GaAl2N2As in P3m1, -0.75% biaxial strain in the (10-10) plane by r2SCAN => unit cell dimension c 16.82 angstrom, calculated density 4.549 g/cm³, mean nearest-neighbour (NN) spacing 2.002 angstrom, min. N–1NN distance 1.891 angstrom, d_max from N to its first coordination shell 2.006 angstrom, out-of-plane strain normal to (10-10) 0.654 %
In2Ga3Al3As8 in P3m1, -2.4% biaxial strain in the (10-10) plane by HSE06 => unit cell dimension c 26.25 angstrom, calculated density 4.950 g/cm³, mean nearest-neighbour (NN) spacing 2.446 angstrom, min. Al–1NN distance 2.432 angstrom, d_max from Al to its first coordination shell 2.481 angstrom
AlGa in R-3m, -0.5% biaxial strain parallel to (0001) by r2SCAN (remark: doubtful: the k-mesh, or the interpolation on it, may be too coarse) => unit cell dimension c 13.40 angstrom, calculated density 4.882 g/cm³, mean nearest-neighbour (NN) spacing 2.797 angstrom, min. Ga–1NN distance 2.797 angstrom, out-of-plane strain normal to (0001) 0.313 %
MgCu₄P₂ in R-3m, uniaxial [11-20] strain of -2% by r2SCAN => unit cell dimension c 21.10 angstrom, calculated density 5.930 g/cm³, mean nearest-neighbour (NN) spacing 2.382 angstrom, min. Mg–1NN distance 2.811 angstrom, d_max from Mg to its first coordination shell 3.046 angstrom, avg. transverse strain ε_T 0.968 %
BaCo₂Si in P6₃/mmc, -2.4% biaxial strain parallel to (0001) by PBEsol (remark: doubtful) => unit cell dimension c 11.15 angstrom, out-of-plane strain normal to (0001) 1.101 %
Fe₂GaC in P-6m2, -2% biaxial strain parallel to (10-10) by PBEsol => unit cell dimension c 11.55 angstrom, calculated density 7.941 g/cm³, mean nearest-neighbour (NN) spacing 2.046 angstrom, min. Ga–1NN distance 2.529 angstrom, d_max from Ga to its first coordination shell 2.875 angstrom, out-of-plane strain normal to (10-10) 2.205 %
La₃TiSb₅ in P6₃/mcm, uniaxial [11-20] strain of -3% by r2SCAN => unit cell dimension c 6.376 angstrom, calculated density 7.127 g/cm³, mean nearest-neighbour (NN) spacing 3.033 angstrom, min. Sb–1NN distance 2.830 angstrom, d_max from Sb to its first coordination shell 3.567 angstrom [experimental value: unstrained La3TiSb5 (P63/mcm): c = 6.278 Å (295 K, powder X-ray diffraction)]
Cu₃Ag₃In₂ in R-3m, +1.5% biaxial strain parallel to (10-10) by r2SCAN => unit cell dimension c 13.93 angstrom, calculated density 9.462 g/cm³, mean nearest-neighbour (NN) spacing 2.819 angstrom, min. Cu–1NN distance 2.819 angstrom, d_max from Cu to its first coordination shell 2.907 angstrom, out-of-plane strain normal to (10-10) -2.432 %
Ce2PdIn8 in P4/mmm, -3% uniaxial strain along [100] by PBEsol => unit cell dimension c 12.15 angstrom, calculated density 8.439 g/cm³, mean nearest-neighbour (NN) spacing 2.994 angstrom, min. In–1NN distance 2.724 angstrom, d_max from In to its first coordination shell 3.297 angstrom, avg. transverse strain ε_T 0.851 % [experimental value: unstrained Ce2PdIn8 (P4/mmm): a = 4.695, c = 12.21 Å (powder X-ray diffraction)]
InBiSe₂ in R3m, uniaxial [1-100] strain of +1.5% by r2SCAN+rVV10 => unit cell dimension c 23.30 angstrom, calculated density 6.810 g/cm³, mean nearest-neighbour (NN) spacing 2.960 angstrom, min. Se–1NN distance 2.894 angstrom, d_max from Se to its first coordination shell 3.043 angstrom, avg. transverse strain ε_T -0.497 %
Y2CoNi4Si3 in P-4m2, -1% uniaxial strain along [100] by r2SCAN => unit cell dimension c 9.534 angstrom, calculated density 6.307 g/cm³, mean nearest-neighbour (NN) spacing 2.444 angstrom, min. Y–1NN distance 2.995 angstrom, d_max from Y to its first coordination shell 3.108 angstrom, avg. transverse strain ε_T 0.274 %
Nb5Mn in P4/mmm, +2% uniaxial strain along [100] by r2SCAN => unit cell dimension c 9.770 angstrom, calculated density 8.546 g/cm³, mean nearest-neighbour (NN) spacing 2.767 angstrom, min. Mn–1NN distance 2.713 angstrom, d_max from Mn to its first coordination shell 2.713 angstrom, avg. transverse strain ε_T -0.693 %
33R-silicon carbide, +1.2% biaxial strain parallel to (10-10) by r2SCAN => unit cell dimension c 84.06 angstrom, calculated density 3.159 g/cm³, mean nearest-neighbour (NN) spacing 1.888 angstrom, min. Si–1NN distance 1.888 angstrom, d_max from Si to its first coordination shell 1.913 angstrom, out-of-plane strain normal to (10-10) -0.345 % [experimental value: unstrained SiC (33R, R3m): a = 3.073, c = 82.94 Å (hexagonal axes); unstrained SiC (phase not stated): density = 3.21 g/cm³ (platelets)]
WAu₄ in I4/m, uniaxial [100] strain of -2% by r2SCAN => unit cell dimension c 4.211 angstrom, calculated density 18.96 g/cm³, mean nearest-neighbour (NN) spacing 2.809 angstrom, min. W–1NN distance 2.814 angstrom, d_max from W to its first coordination shell 2.916 angstrom, avg. transverse strain ε_T 0.955 %
SnS2 in R-3m, -1.2% uniaxial strain along [1-100] by HSE06+D3 => unit cell dimension c 18.53 angstrom, calculated density 4.301 g/cm³, mean nearest-neighbour (NN) spacing 2.540 angstrom, min. S–1NN distance 2.540 angstrom, d_max from S to its first coordination shell 2.559 angstrom, avg. transverse strain ε_T 0.280 % [experimental value: unstrained SnS2 (P-3m1): density = 4.47 g/cm³]
Ni2PtAl3 in P3m1, +1% biaxial strain in the (10-10) plane by r2SCAN => unit cell dimension c 12.21 angstrom, calculated density 8.040 g/cm³, mean nearest-neighbour (NN) spacing 2.476 angstrom, min. Ni–1NN distance 2.423 angstrom, d_max from Ni to its first coordination shell 2.799 angstrom, out-of-plane strain normal to (10-10) -0.943 %
gray As in R-3m by r2SCAN+D3(BJ) (remark: doubtful) => unit cell dimension c 10.65 angstrom [experimental value: a = 3.76, c = 10.55 Å (α (A7), hexagonal axes)]
Ta₅C₄N in R-3m by r2SCAN (remark: doubtful: two programs disagree under PBEsol) => unit cell dimension c 38.62 angstrom
anti-CdCl2-type cesium oxide, +3% biaxial strain parallel to (0001) by PBEsol (remark: doubtful) => unit cell dimension c 20.14 angstrom, out-of-plane strain normal to (0001) -2.475 % [experimental value: unstrained Cs2O (R-3m): a = 4.256, c = 18.99 Å (X-ray powder diffraction)]
C₆H₁₈Cr₂N₁₂ in R-3, uniaxial [1-100] strain of +1.6% by r2SCAN+rVV10 => unit cell dimension c 10.72 angstrom, calculated density 1.575 g/cm³, mean nearest-neighbour (NN) spacing 1.122 angstrom, min. C–1NN distance 1.164 angstrom, d_max from C to its first coordination shell 1.164 angstrom, avg. transverse strain ε_T -0.551 %
Co₄Ag₃ in R-3m, uniaxial [11-20] strain of -0.75% by r2SCAN => unit cell dimension c 46.34 angstrom, calculated density 9.716 g/cm³, mean nearest-neighbour (NN) spacing 2.504 angstrom, min. Ag–1NN distance 2.659 angstrom, d_max from Ag to its first coordination shell 2.973 angstrom, avg. transverse strain ε_T 0.247 %
Au4Ga in I-42m by r2SCAN (remark: doubtful) => unit cell dimension c 5.506 angstrom
Sr2Sc2O5 in P4/mmm, -3% uniaxial strain along [100] by HSE06 => unit cell dimension c 7.921 angstrom, calculated density 4.395 g/cm³, mean nearest-neighbour (NN) spacing 2.177 angstrom, min. Sc–1NN distance 1.964 angstrom, d_max from Sc to its first coordination shell 2.094 angstrom, avg. transverse strain ε_T 1.513 %
Ti2InAl in P4/mmm, -0.8% biaxial strain in the (100) plane by r2SCAN => unit cell dimension c 8.276 angstrom, calculated density 5.705 g/cm³, mean nearest-neighbour (NN) spacing 2.812 angstrom, min. In–1NN distance 2.872 angstrom, d_max from In to its first coordination shell 3.029 angstrom, out-of-plane strain normal to (100) 0.453 %